As measured, undoped ScNbO4 (monoclinic wolframite-type, P2/c) has a band gap of 4.8 eV (powder, UV-vis diffuse reflectance).
Q: What does HSE06 give for a sodium substitutional on scandium in wolframite-type scandium niobate (P2/c) (substitution level 1/4)?
A: The calculated widest gap near the Fermi level is 2.675 eV, the calculated gap between filled and empty levels is 2.201 eV, the net spin moment of the cell is 2 μB and the largest spin moment on one atom is 0.817 μB.

Task: estimate the HSE06 result for Cr incorporated on the Fe sublattice (Cr_Fe) in tetragonal FePdCl4 (I-4) (1 out of 4).
Answer: calculated widest gap near the Fermi level 1.388 eV, calculated gap between filled and empty levels 1.388 eV, net spin moment of the cell 14 μB and largest spin moment on one atom 3.971 μB

Task: estimate the r2SCAN+rVV10 result for I incorporated on the Br sublattice (I_Br) (site 1 of 3) in monoclinic C6NH6Br3 (P2_1/m) (1 out of 6).
Answer: calculated widest gap near the Fermi level 3.688 eV and calculated gap between filled and empty levels 3.688 eV

Task: estimate the LAK result for a neutral P antisite on the Al site (P_Al) (site 2 of 2) in rhombohedral Al2Ga4N5P (R3) (cell size N_atoms = 24).
Answer: calculated widest gap near the Fermi level 0.908 eV and calculated gap between filled and empty levels 0.908 eV